| Crystal | Space group | System | Functional | Remark | Result | lab value |
|---|---|---|---|---|---|---|
| Nb2O5 (niobia) | P21/m | - | CHGNet 0.3.0+D3(BJ) (machine-learned potential) | - | volume 12 Å³/atom | Nb2O5 (C2/c): volume = 11.91 Å³/atom (diffraction) |
| PdCo2RuGe2 | P-6m2 | - | PBE | - | density 9.675 g/cm³; mean distance to the nearest neighbour 2.480 Å; lattice constant a 4.235 Å; lattice constant c 5.201 Å; mean distance from the Ru site to its 11 nearest neighbours 2.644 Å | - |
| Ba2ZnTeO6 | Fm-3m | +2% biaxial strain in the (001) plane | PBEsol | - | lowest optical phonon at the zone centre (negative if imaginary) 74.55 cm⁻¹ | - |
| Mg6As2BiSb | Fmm2 | - | PBE | - | volume 27 Å³/atom | - |
| SnSiC2 | P3m1 | -0.75% (0001) biaxial strain | MACE-MPA-0 (machine-learned potential) | - | lowest optical phonon at the zone centre (negative if imaginary) 161.8 cm⁻¹ | - |
| B2 IrAl | Pm-3m | - | r2SCAN | - | Poisson's ratio (Hill average) 0.310; longitudinal speed of sound in a polycrystal 5.441 km/s; transverse speed of sound in a polycrystal 2.855 km/s; elastic Debye temperature 400.1 K | - |
| HfNb5N6 | C2/m | [100] axis strained uniaxially by -1.2% | r2SCAN | - | lattice constant a 15.92 Å; lattice constant b 3.108 Å; lattice constant c 5.587 Å; density 9.261 g/cm³; mean distance to the nearest neighbour 2.180 Å; shortest distance from N to its first shell of neighbours 2.152 Å | - |
| HfTaNb4N6 | Pm | - | PET-OMAD-S (machine-learned potential) | - | volume 11 Å³/atom | - |
| Li2IrO3 (lithium iridate) | C2/m | [001] axis strained uniaxially by +2% | vdW-DF-cx | - | volume 13 Å³/atom | - |
| Co2NiSi6 | P-3m1 | - | LDA | - | density of states within about 0.2 eV of the Fermi level 0.222 states/eV per atom | - |
| HfZrSn2Se8 | C2 | -2% biaxial strain in the (010) plane | PET-MAD-S 1.6+D3(BJ) (machine-learned potential) | - | volume 31 Å³/atom | - |
| α-quartz silicon dioxide | P3221 | +3% axial strain along [1-100] at fixed cross-section | Tersoff (force field) | - | energy relative to the unstrained cell 4.419 meV/atom; uniaxial stress, positive in tension 3.503 GPa | - |
| Zn3PSb | Pmm2 | -1.2% (001) biaxial strain | PBEsol | - | volume 20 Å³/atom | - |
| SiGe | P3m1 | - | optB88-vdW | - | volume 22 Å³/atom | - |
| In2Sn | Fm-3m | same cell size and shape as Mg2Sn | PBEsol | - | mean distance to the nearest neighbour 2.916 Å; mean distance from the In site to its 4 nearest neighbours 2.916 Å | - |
| ZrP (zirconium monophosphide) | Fm-3m | pressurized to 7.5 GPa | PBEsol | - | volume 17 Å³/atom | ZrP (Fm-3m) at ambient pressure: volume = 18.30 Å³/atom (diffraction) |
| W3MoSe8 | P-6m2 | under biaxial strain of -3% in the (0001) plane, other dimensions fixed | HSE06@PBE | - | calculated band gap 1.2 eV | - |
| Hf3ZrSe8 | - | sheet | PBE | - | hole mass (harmonic mean over directions) 0.180 m_e | - |
| CrI2 (chromium diiodide) | P21 | [100] axis strained uniaxially by -3% | TPSS | - | mean electron effective mass 0.99 m_e | - |
| In3GaSe3S | P3m1 | - | r²SCAN+rVV10 | - | elastic constant C13 12.23 GPa; elastic constant C33 32.88 GPa; elastic constant C44 9.56 GPa; Poisson's ratio (Hill average) 0.263 | - |
| MoPd2NiGe2 | P-4m2 | under biaxial strain of -2.4% in the (100) plane, other dimensions fixed | r2SCAN | doubtful: the cells may differ in a second way, such as a distortion that only some of them made, so their differences needn't come from the stated change | density of states within about 0.2 eV of the Fermi level 0.911 states/eV per atom; energy relative to the unstrained cell 21.85 meV/atom | - |
| AuSn8Sb | C222 | +4.5% (100) biaxial strain | PBEsol | doubtful | density of states within about 0.2 eV of the Fermi level 0.559 states/eV per atom | - |
| AgBiO2 | Pmc21 | under biaxial strain of +2% in the (001) plane, other dimensions fixed | HSE06@PBE | doubtful: the k-points may have missed a band edge, or a crossing of bands | calculated band gap 1.8 eV | - |
| Co4GeSi3 | Pm | - | PBEsol | - | mean distance from the Co site to its 10 nearest neighbours 2.496 Å | - |